AgBiCu2I6 (C2) was studied in r2SCAN+rVV10, where its computed energy band gap equals 1.52 eV. Measurements on AgBiCu2I6 (trigonal, cation-disordered, R-3m) find a band gap of 2.06 eV (film, optical absorption).
rock salt RbI (Fm-3m) was studied in DD-r2SCANH with spin-orbit coupling, where its computed energy band gap equals 6.24 eV. As measured, it has an optical gap of 5.7 eV (lowest absorption peak).
Zn$_2$HgF$_6$ (Pmn2$_1$) was studied in r2SCAN, where its computed energy band gap equals 1.76 eV.
Within HSE06, PtBaNaH$_5$ (Pmmm) is found to have a computed energy band gap of 1.19 eV.
USr$_2$F$_8$ (I4/mmm) was studied in r2SCAN+U, where its computed energy band gap equals 1.87 eV.
Within r2SCAN+rVV10, Ru$_3$As$_4$Te$_2$ (Pnnm) is found to have a computed energy band gap of 0.73 eV.
Within HSE06, SnAu$_2$K$_2$S$_4$ (Fddd) is found to have a computed energy band gap of 2.93 eV. In the lab, SnAu2K2S4 (P-1) shows a band gap of 2.78 eV.
Within PBE, NaMnF4 (P21/c) is found to have a computed energy band gap of 1.39 eV.